Computed values

- C12H12N2O2S2 [P-1]: r2SCAN+rVV10 average volume per atom 10 Å^3/atom
- NpOS [P4/nmm]: DFT-r2SCAN average volume per atom 16 Å^3/atom; vs measured: volume = 16.23 Å³/atom (diffraction)
- MnPd14Ag [P4/mmm, tetragonal]: DFT-r2SCAN average volume per atom 15 Å^3/atom
- SmMn2Ge2 [I4/mmm, tetragonal]: DFT-r2SCAN average volume per atom 19 Å^3/atom
- vanadyl sulfate [P-1, triclinic]: r2SCAN+U average volume per atom 13 Å^3/atom; vs measured: VO(SO4) (Pnma): volume = 11.72 Å³/atom (diffraction)
- LiLu2Ir [Fm-3m, cubic]: DFT-r2SCAN average volume per atom 19 Å^3/atom
- Ag2HfF6 [P21/c, monoclinic]: DFT-r2SCAN average volume per atom 17 Å^3/atom
- LiLa4Cd3 [I4/mmm]: DFT-r2SCAN average volume per atom 30 Å^3/atom
- BaPu2O4 [Fd-3m, cubic]: DFT-r2SCAN average volume per atom 19 Å^3/atom
- KLiTlF5 [C2/c]: DFT-r2SCAN average volume per atom 16 Å^3/atom
- Zr3Rh [I-42m, tetragonal]: DFT-r2SCAN average volume per atom 21 Å^3/atom
- MoRh6In [P4/mmm, tetragonal]: DFT-r2SCAN average volume per atom 15 Å^3/atom